How well do first-principles methods describe Nd4Cu(TeO3)5Cl3 (C2)?

Volume. Measurements give 16.89 Å³/atom (293 K, diffraction). Calculations give 17.07 Å³/atom with DFT (r2SCAN).